First-principles data

We ran r²SCAN+rVV10 on AgPb2PaS5 [Cmc21] and found that its volume is 24.8 Å³ per atom.

When Ag3Br4 [I41/amd] is calculated with r²SCAN+rVV10, the volume is 27.2 Å³ per atom.

We ran r2SCAN meta-GGA on CsLuMo2O8 [P-3m1] and found that its volume is 20.9 Å³ per atom.

When BaSrBiNbO6 [P222] is calculated with r2SCAN meta-GGA, the volume is 15.4 Å³ per atom.

We ran r2SCAN meta-GGA on TiCu6Zn5 [Cmmm] and found that its volume is 12.7 Å³ per atom.

We ran r2SCAN meta-GGA on Zr3MoCo8 [R3m] and found that its volume is 13.6 Å³ per atom.

When MnFeS2 [P-4m2] is calculated with r²SCAN+rVV10, the volume is 19.0 Å³ per atom.

When RhAuZn2 [P4/mmm] is calculated with r2SCAN meta-GGA, the volume is 14.3 Å³ per atom.

When Cs2Tl2CaCl6 [C2/m] is calculated with r²SCAN+rVV10, the volume is 35.1 Å³ per atom.

We ran r2SCAN meta-GGA on V2RhPd2Pt [Pmc21] and found that its volume is 14.3 Å³ per atom.

We ran r²SCAN+rVV10 on ScI2 [P63mc] and found that its volume is 33.1 Å³ per atom.

We ran r²SCAN+rVV10 on Rb3Ba2USe6 [C2/m] and found that its volume is 35.1 Å³ per atom.

When Sr8Rh3IrO16 [I-4] is calculated with r2SCAN meta-GGA, the volume is 13.8 Å³ per atom.

When CaMg14Zr [P-6m2] is calculated with r2SCAN meta-GGA, the volume is 23.6 Å³ per atom.

We ran r2SCAN meta-GGA on MgTa3B8 [P6/mmm] and found that its volume is 9.2 Å³ per atom.

We ran r²SCAN+rVV10 on C6H9N5Pd [P-1] and found that its volume is 9.5 Å³ per atom. As measured, it has a volume of 10.02 Å³/atom (150 K, diffraction).

We ran r2SCAN meta-GGA on Zr4SiC2Sb [P-6m2] and found that its volume is 17.1 Å³ per atom.

We ran r²SCAN+U+rVV10 on CsTlWCl6 [P312] and found that its volume is 35.5 Å³ per atom.

We ran r2SCAN meta-GGA on Ce3Pt4 [R-3] and found that its volume is 22.2 Å³ per atom.

We ran r2SCAN meta-GGA on Sc14ZrNb [Amm2] and found that its volume is 24.2 Å³ per atom.

When Rh5Ga4Ge [P4/mmm] is calculated with r2SCAN meta-GGA, the volume is 13.7 Å³ per atom.

We ran r²SCAN+rVV10 on La4SiPTe2 [P2/m] and found that its volume is 31.4 Å³ per atom.

When Cu14AuZn [Amm2] is calculated with r2SCAN meta-GGA, the volume is 12.0 Å³ per atom.

When CsRbNaSb [P-3m1] is calculated with r²SCAN+rVV10, the volume is 42.4 Å³ per atom.

We ran r²SCAN+U on CsRb2CeCl6 [P21/c] and found that its volume is 37.5 Å³ per atom.

We ran r2SCAN meta-GGA on V9O21(PO4) [I-4] and found that its volume is 11.3 Å³ per atom.

We ran r2SCAN meta-GGA on La3ZnAl2 [P-3m1] and found that its volume is 27.5 Å³ per atom.

We ran r2SCAN meta-GGA on Y2RuPd [Fm-3m] and found that its volume is 20.4 Å³ per atom.

When BaNiZn2Ga [P4/mmm] is calculated with r2SCAN meta-GGA, the volume is 20.9 Å³ per atom.

When Mn2NbV3O12 [C2/m] is calculated with r²SCAN+U, the volume is 11.7 Å³ per atom.

When alpha-Na2IrO3 is calculated with r2SCAN meta-GGA, the volume is 11.3 Å³ per atom.

When YSc7 [Fm-3m] is calculated with r2SCAN meta-GGA, the volume is 26.3 Å³ per atom.